First-principles data

vdW-DF3-opt2 run on TaVPt2Al2 [No. 115] finished: minimum optical phonon frequency ω_min at the Γ point (imaginary modes negative) = 111.1 cm-1
rSCAN run on zinc-blende aluminum arsenide [No. 216], +1.5% (110) biaxial strain finished: volume per atom = 23.3 Å^3/atom; vs measured: unstrained AlAs (F-43m): volume 22.67 Å³/atom (diffraction)